Calculated properties

WMo3S4Se4 (space group P3m1) | PBE0@PBE | calculated direct band gap: 2.106 eV
ordered Cd0.8Hg0.2Te (space group Imm2, #44) | DFT (r2SCAN) | length of lattice vector a: 4.644 Å | b: 23.20 Å | lattice parameter c: 6.556 Å | mass density: 6.057 g/cm3 | mean nearest-neighbour distance: 2.840 Å | shortest Cd nearest-neighbour distance: 2.838 Å
LuInO3 (space group Pnma, #62) | DFT (PBE) | relative total energy (C2/m phase taken as zero): 6.72 meV/atom
SnPtS4 (space group P2/m, #10), -2.25% biaxial strain in the (001) plane, other dimensions held | PBE+D3(BJ) | calculated bandgap energy: 0.59 eV
ordered Na0.75Li0.25S (space group P3m1, #156) | DFT (PBEsol) | length of lattice vector a: 4.345 Å | lattice parameter c: 19.91 Å | mass density: 2.083 g/cm3 | mean nearest-neighbour distance: 2.484 Å | shortest Na nearest-neighbour distance: 2.732 Å | longest Na–neighbour distance in the first coordination sphere: 2.906 Å
AgAs3 (space group Pm-3m) | DFT (PBE) (remark: doubtful) | average v_F: 6.464 10⁵ m/s
LiInO2 (space group Cmmm) | mBJ | hole effective mass (harmonic mean over directions): 2.086 mₑ
AlSb (space group Pmmn), -1.6% biaxial strain in the (100) plane | SevenNet-0 (machine-learned potential) (remark: doubtful; without LO-TO splitting) | highest optical phonon frequency at Γ: 159 cm^-1 [lab value: unstrained AlSb (F-43m): highest zone-centre phonon = 319 cm⁻¹ (infrared reststrahlen reflectivity)]
Ag2CuAl2 (space group Immm), +0.5% biaxial strain in the (001) plane | DFT (PBE) | electronic DOS in a window of about ±0.2 eV centered on the Fermi energy: 0.296 states/eV per atom | ΔE vs. the undeformed cell: 0.397 meV/atom | average in-plane stress (tensile positive): 0.839 GPa
SnHf5N8 (space group R-3m, #166) | DFT (PBE) | hole effective mass (harmonic mean over directions): 0.632 mₑ
MgSnO2 (space group I4mm, #107) | DFT (LDA) | formation enthalpy: -1.94 eV atom⁻¹
NaHg2 (space group P6/mmm, #191) | LAK | electronic DOS in a window of about ±0.2 eV centered on the Fermi energy: 0.369 states/eV per atom
RuNi (space group P4/mmm), +4.5% shear strain between [001] and [100] | DFT (r2SCAN) | lowest zone-centre optic mode frequency (negative when imaginary): 164.9 cm^-1
aluminium phosphide (AlP) (space group R-3m, #166), on the lattice of GaP | GFN1-xTB (tight binding) | C44: 25.42 GPa | isotropic Poisson ratio (VRH): 0.276 | speed of sound (longitudinal, polycrystalline): 6.173 km s⁻¹ | aggregate shear-wave velocity V_S: 3.433 km s⁻¹ | Debye characteristic temperature from elastic data: 397.2 K [lab value: unstrained AlP (F-43m): Debye temperature = 687 K (300 K)]
TiFeTe4 (space group P2/m, #10) | SevenNet-0 (machine-learned potential) (remark: doubtful: it includes the strain energy of another functional's geometry) | formation enthalpy: -0.41 eV atom⁻¹
ordered Ge0.5Si0.5O2 (space group P2_1, #4), at 12 GPa | DFT (PBEsol) | length of lattice vector a: 4.495 Å | b: 4.477 Å | lattice parameter c: 6.381 Å | mass density: 4.261 g/cm3 | mean nearest-neighbour distance: 1.660 Å | shortest Si nearest-neighbour distance: 1.615 Å